Task: estimate the r2SCAN+U result for FeVO(PO4) in P-1, #2 (remark: the magnetic order is undecided).
Answer: net magnetic moment μ 0.5 μ_B/atom

Q: What does r2SCAN+D4 give for NH4Cl5 in Imm2, #44?
A: The net magnetic moment μ is 0.0 μ_B/atom.

Q: What does DFT-HSE06 give for hypochlorous acid in P2_12_12_1, #19?
A: The calculated lowest direct bandgap is 4.43 eV.

Q: What does DFT-PBE give for BaCr2P2 in I4/mmm?
A: The D_calc is 5.19 g/cm^3, the E_coh per atom is 4.11 eV/atom and the Fermi-level density of states is 0.67 per eV per atom.

Task: estimate the HSE06+D3 result for NaPbF3 in P6_3, #173.
Answer: calculated lowest direct bandgap 6.08 eV, D_calc 5.86 g/cm^3 and signed distance to the hull of all other phases (positive above) 74 meV/atom

Q: What does rev-vdW-DF2 give for GaSbTe in Pmc21?
A: The calculated lowest direct bandgap is 1.23 eV.

Task: estimate the rev-vdW-DF2 result for RbAs4O6F in P1, #1.
Answer: volume per atom 18 Å^3/atom

Task: estimate the DFT-r2SCAN result for Ba2TiO4 in Cmcm.
Answer: calculated bandgap 4.1 eV

Q: What does G0W0 from r2SCAN give for Ca2RhNbO6 in P2_1/m, #11 (start: r²SCAN)?
A: The minimum direct G0W0 band gap (r2SCAN starting point) is 1.71 eV and the energy difference between the lowest direct and fundamental quasiparticle gaps (G₀W₀, r²SCAN starting point) is 0.02 eV.

Task: estimate the r2SCAN+rVV10 result for Gd3O4Br in P4/mmm, #123.
Answer: volume per atom 17 Å^3/atom

Q: What does r2SCAN+rVV10 give for manganese sulfate in Cmcm, #63?
A: The maximum on-site magnetic moment is 4.19 Bohr magnetons, the μ_0M is 0.00 T and the energy change from FM to the most stable non-FM ordering is -10 meV per magnetic atom.
In experiments on it, the ordered moment is 4.8 μB (for Mn, 4.2 K, neutron powder diffraction).

Q: What does DFT-r2SCAN give for Cs2NaTlBr6 in Fm-3m, #225?
A: The D_calc is 4.49 g/cm^3, the signed distance to the hull of all other phases (positive above) is 8 meV/atom and the E_coh per atom is 2.71 eV/atom.